Simulation summary

Ti4FePd3 (P4/mmm); r²SCAN; mean atomic volume: 15 Å^3/atom
AgZn2S4 (Fd-3m, #227); SCAN (remark: doubtful: it includes the strain energy of another functional's geometry); formation energy from the elements: -0.2 eV per atom
CrTl (Fd-3m); r²SCAN; total magnetic moment per atom: 0.0 Bohr magnetons per atom
RuY2LiO6 (P21/c, #14); r²SCAN; mean bond length between the Y site and its 8 nearest neighbours: 2.417 angstrom
Sn4C2TeSe (P-6m2, #187), 6 GPa; rMS-RPBEl (remark: doubtful); density of states within about 0.2 eV of the Fermi energy: 0.372 states/eV per atom
Nb2Ag2SeS5 (Cm, #8), 3 GPa; HSE; calculated band gap Eg: 0.0 eV
InAg6Ge (Fmmm, #69); SevenNet-0 (machine-learned potential); lowest zone-centre optic mode frequency (negative when imaginary): 44.44 cm^-1
BaZrO3 (R-3); r²SCAN; shear modulus (VRH average): 42.62 GPa; VRH-averaged elastic modulus E: 112.9 GPa; c11: 206.9 GPa; c12: 108.3 GPa; c13: 61.24 GPa; c33: 133.4 GPa [experiment: BaZrO3 (Pm-3m): shear modulus = 97.2 GPa (polycrystal, 96% dense, 298 K), Young's modulus = 243 GPa]
Cu3KRb2Sb2 (R-3m, #166); r²SCAN+D3(BJ) (remark: doubtful: it includes the strain energy of another functional's geometry); formation energy from the elements: -0.2 eV per atom
Pt4RhV3 (Amm2, #38), 12 GPa; GGA-PBEsol; mean atomic volume: 13 Å^3/atom
AsOF (Cc); PBEsol+D3(BJ); calculated minimum vertical band gap: 4.231 eV
C22H24S2 (P-1, #2), 1.5 GPa; r²SCAN+D3(BJ); calculated band gap Eg: 2.6 eV
CeNF (R-3m); r²SCAN (remark: doubtful); me*: 6.25 m_e
Al2Hg5 (C2/c, #15); PET-OMAD-S (machine-learned potential) (remark: without LO-TO splitting); ω_max(Γ): 245 cm^-1
ordered HfS1.5Se0.5, 2D form; r²SCAN; ionization potential: 6.4 eV
ordered MnP0.25As0.75 (Pm, #6), +2.4% uniaxial strain parallel to [001]; GGA-PBEsol; longest center-to-vertex distance in the P coordination polyhedron: 2.497 angstrom; average lateral strain: -0.742 %
TiSiO4 (Cmmm); WC; mean atomic volume: 9 Å^3/atom
ScCaNaF6 (P3, #143); PET-MAD-S 1.6 (machine-learned potential); shear modulus (VRH average): 50.52 GPa; VRH-averaged elastic modulus E: 127.7 GPa; c11: 166.9 GPa; c12: 60.17 GPa; c13: 61.83 GPa; c33: 118.9 GPa
CrF6 (R-3, #148), 2 GPa; r²SCAN+rVV10; mean atomic volume: 11 Å^3/atom
CsCl-type SrTe; HSE06+BSE; median photon energy hν for optical transitions: 4.263 eV
C10H8BrN3O2 (P21/m, #11), -2% (001) biaxial strain; WC; calculated minimum vertical band gap: 2.335 eV
B2PSb (I-42d), on the lattice of B2PAs; r²SCAN; shear modulus (VRH average): 150.4 GPa; VRH-averaged elastic modulus E: 369.4 GPa; c11: 374.5 GPa; c12: 152.5 GPa; c13: 152.3 GPa
PbMgSe2 (Pmc21); HSE; me*: 0.54 m_e
AlPd2Y3 (P4/mmm, #123); SevenNet-0 (machine-learned potential); mean atomic volume: 22 Å^3/atom
Ge3Si3C2 (Pmm2), -2.4% uniaxial strain along [001]; GGA-PBEsol; density of states within about 0.2 eV of the Fermi energy: 0.051 states/eV per atom; elastic strain energy: 4.128 meV/atom; longitudinal stress in uniaxial tension (+) or compression (−): -3.441 GPa
SiGe4C3 (I-42m, #121), +3% (100) biaxial strain; PET-MAD-S 1.6 (machine-learned potential); elastic strain energy: 18.94 meV/atom; mean in-plane stress σ∥ (positive = tensile): 6.896 GPa
ZnNi4Hf (F-43m, #216); GGA-PBEsol; density of states within about 0.2 eV of the Fermi energy: 0.681 states/eV per atom
ordered K0.2Na0.8Cl (Immm, #71); r²SCANh; calculated band gap Eg: 6.4 eV
TlAg2 (Cmcm, #63); r²SCAN; mean atomic volume: 21 Å^3/atom
Cd3STe2 (Imm2, #44); LDA; harmonic mean of the directional hole effective masses: 0.135 m_e
MnBa2P2O8 (C2/m, #12), (001)-plane biaxial strain: +1.6%, cell clamped out of plane; HISS; maximum site-projected spin moment: 4.399 μ_B; elastic strain energy: 4.459 meV/atom; mean in-plane stress σ∥ (positive = tensile): 2.612 GPa
SbScO3 (R3m); r²SCAN; median photon energy hν for optical transitions: 7.399 eV